| Crystal | Symmetry | Case | Method | Remark | Result | measured |
|---|---|---|---|---|---|---|
| SnO2 | P6_3/mmc, hexagonal | - | DFT-LDA | doubtful | hole effective mass (harmonic mean over directions) 3.334 m_0 | - |
| In2CaSiGe | I4mm, tetragonal | - | SevenNet-0 (machine-learned potential) | - | softest optical mode frequency at q = 0 (negative if unstable) 12.93 cm^-1 | - |
| WMg14Ca | P-6m2, hexagonal | - | GGA-PBEsol | - | heat of formation 0.18 eV per atom | - |
| AlTi3C2 MAX phase | - | - | RPBE | - | DOS within ~0.4 eV of EF 0.318 states/eV per atom | - |
| 3R-MoS2 | R3m | -1% biaxial strain in the (0001) plane | r²SCAN | - | electron effective mass 0.57 m_0 | MoS2 (P63/mmc): electron mass 0.85 m_e (approximate, electron-doped surface layer, density of order 1e13 cm-2, ARPES) |
| ZrTiSe4 | - | sheet, -1% biaxial strain in its plane | GGA-PBEsol | - | avg. NN distance rNN 2.569 angstrom; thickness t measured between outermost atomic centres 3.215 angstrom; shortest bond length from Ti to its first coordination sphere 2.553 angstrom; largest Ti–ligand distance in the first coordination shell 2.554 angstrom | - |
| aragonite-type LaBO3 | - | at 3 gigapascals | GGA-PBEsol | - | calculated Eg^dir 4.897 eV | - |
| AlIn2P2As | I-4m2, tetragonal | - | GGA-PBE | - | electron effective mass 0.07 m_0 | - |
| ordered In0.75Ga0.25N | Pm, monoclinic | - | GFN1-xTB (tight binding) | - | volume per atom 16.1 A^3/atom | - |
| Zn3GeO4 | Cm, monoclinic | at 6 gigapascals | PBE+D3 | - | volume per atom 12.2 A^3/atom | - |
| AlInZnS4 | I-4, tetragonal | - | DFT-LDA | - | heat of formation -0.92 eV per atom | - |
| B2 SiRu | - | - | GGA-PBE | - | bulk elastic modulus 253 GPa | - |
| HfZrS4 | C2/m | -1% biaxial strain in the (100) plane | PBE+D3(BJ) | doubtful | electron effective mass 0.51 m_0 | - |
| ScTeCl | - | freestanding sheet, uniaxial strain of +1.2% in the sheet plane, transverse to the shortest primitive vector | DFT-LDA | - | calculated Eg^dir 2.113 eV | - |
| C15 Mo2Zr | Fd-3m, cubic | -1.6% strain applied along the [110] axis | GGA-PBEsol | - | volume per atom 17.7 A^3/atom | unstrained Mo2Zr (Fd-3m): volume 17.92 Å³/atom (diffraction) |
| RhIr6Gd4Ge6 | Im-3m, cubic | - | PBE+U | - | heat of formation -0.81 eV per atom | - |